DFT results

We ran SevenNet-0 (machine-learned potential) on ScGaAl2N4 (space group P3m1) and found that its cell volume per atom is 11.8 A^3/atom.

When Mg₃N₈W₂Zn₃ (space group #6) is calculated with vdW-DF-cx, the calculated smallest valence-to-conduction band gap at the same k-point is 3.156 eV.

When CdIn₂O₄ (space group #139) (P = 4 GPa) is calculated with GGA-PBE, the cell volume per atom is 13.2 A^3/atom. As measured, CdIn2O4 (Fd-3m) at ambient pressure has a volume of 13.75 Å³/atom (diffraction).

We ran PBE0@PBE on Mo₃S₆Se₂W (space group #8) and found that its calculated bandgap is 2.00 eV.

We ran vdW-DF-C09 on LiMg2Ga (space group Fm-3m) and found that its N(E) within ~0.2 eV of EF is 0.265 states/eV per atom, its average Fermi velocity is 6.908 10⁵ m/s, its Hill-averaged shear modulus GH is 24.09 GPa, its Hill Young's modulus EH is 60.45 GPa, its C11 is 55.90 GPa and its C12 is 33.60 GPa.

When Co₃Mn (space group #166) (-1% biaxial strain parallel to (0001)) is calculated with GGA-PBEsol, the a-axis lattice constant is 7.833 Å, the c is 2.452 Å, the D_calc is 8.861 g/cm^3, the ⟨dNN⟩ is 2.404 Å, the distance from cobalt to the closest atom in its first coordination shell is 2.404 Å and the longest Co bond length in the first coordination shell is 2.452 Å.

We ran GGA-PBEsol on beryllium (space group #194) and found that its C44 is 165.4 GPa, its orientationally averaged unscreened plasma frequency is 5.601 eV, its ħω_p,ab is 5.990 eV, its intraband plasma frequency ωp (E ∥ c) is 4.728 eV, its directionally averaged resistivity–mean free path product is 19.77 10⁻¹⁶ Ω m² and its in-plane ρ0 × λ (⊥ c) is 17.73 10⁻¹⁶ Ω m². As measured, it has a C44 of 165.5 GPa (hexagonal).

When TaWS2Se2 (space group P-6m2) is calculated with WC, the N(E) within ~0.2 eV of EF is 0.456 states/eV per atom.